{"compound": "tetragonal Ga5 Ni1 Sc2", "space_group": "I4/mmm", "method": "r2SCAN", "resistivity times mean free path along worst axis [×10⁻¹⁶ Ω m²]": 25.7}
{"compound": "trigonal Br1 Cu1 S1", "space_group": "P-3m1", "method": "r2SCAN+rVV10", "plasma frequency [eV]": 2.16, "rms Fermi velocity [×10⁵ m/s]": 3.44, "resistivity times mean free path [×10⁻¹⁶ Ω m²]": 37.8, "lowest plasma frequency [eV]": 1.44, "highest plasma frequency [eV]": 2.44, "resistivity times mean free path along best axis [×10⁻¹⁶ Ω m²]": 30.8}
{"compound": "Ruddlesden-Popper strontium orthostannate", "space_group": "I4/mmm", "method": "r2SCAN", "electron density of states mass [m_e]": 0.37, "effective density of conduction states at 300 K [per cm³]": 5.6e+18, "distance to the next conduction band [eV]": 1.75, "hole mass [m_e]": 1.6, "hole density of states mass [m_e]": 3.3, "effective density of valence states at 300 K [per cm³]": 1.5e+20}
{"compound": "monoclinic Ac2 Cu1 S6 U1", "space_group": "C2/m", "method": "HSE06", "calculated least direct gap [eV]": 1.79}
{"compound": "tetragonal Ag1 Cu2 Pt9", "space_group": "P4/mmm", "method": "r2SCAN", "interband ε2 (0.5 eV)": 107, "interband ε2 (0.75 eV)": 100, "interband ε2 (1 eV)": 57, "interband ε2 (1.25 eV)": 34, "interband ε2 (1.5 eV)": 26, "interband ε2 (2 eV)": 21}
{"compound": "cubic nickel", "space_group": "Fm-3m", "expt.": "longitudinal speed of sound = 5480 m/s, or 5.48 km/s (polycrystal, unmagnetized), transverse speed of sound = 3 km/s (approximate), mean speed of sound = 3.367 km/s (Debye average of CRC Handbook measured speeds), Debye temperature = 450 K (calorimetric, low-temperature limit)", "method": "r2SCAN", "remark": "metallic, and in good metals electrons carry most of the heat", "electronic thermal conductivity by Wiedemann Franz at 300 K (PBEsol) [W/(m K)]": 430, "bulk over shear modulus": 2.02, "longitudinal sound speed [km/s]": 6.27, "transverse sound speed [km/s]": 3.42, "mean sound speed [km/s]": 3.81, "Debye temperature [K]": 518, "minimum lattice thermal conductivity [W/(m K)]": 1.5}
{"compound": "Mg6Pt2Au", "space_group": "P-3m1", "method": "r2SCAN", "unscreened plasma energy of free electrons [eV]": 5.90, "least unscreened plasma energy over polarisations [eV]": 4.58, "lowest plasmon [eV]": 12.54, "plasmonic quality −ε1/ε2 at 633 nm": 1.1, "sunlight absorbed by an opaque piece [%]": 26, "daylight through a 10 nm film [%]": 30}
{"compound": "hexagonal Ga2 P1 Pd6", "space_group": "P-62m", "method": "r2SCAN", "formation energy [eV per atom]": -0.6}
{"compound": "trigonal Au6 Ca2 Ga1", "space_group": "P-3m1", "method": "r2SCAN", "nearest neighbours (Au–Ga) [Å]": 2.59, "nearest neighbours (Ca–Au) [Å]": 3.13}
{"compound": "Cd2CoNpO6", "space_group": "P21/c", "method": "HSE06", "calculated band gap [eV]": 2.7}
{"compound": "tetragonal Au1 Pd2 Y1", "space_group": "P4/mmm", "method": "r2SCAN", "field gradient Vzz (Y) [×10²¹ V/m²]": 1.29, "field gradient's asymmetry (Y)": 0.00, "field gradient Vzz (Pd) [×10²¹ V/m²]": -9.05, "field gradient's asymmetry (Pd)": 0.19, "quadrupole coupling size (Pd) [MHz]": 144, "highest NQR line (Pd) [MHz]": 43.0}
{"compound": "tetragonal Cd1 Cs2 F6 Sn1", "space_group": "P4/mmm", "method": "r2SCAN", "field gradient Vzz (Sn) [×10²¹ V/m²]": 6.36, "field gradient's asymmetry (Sn)": 0.00}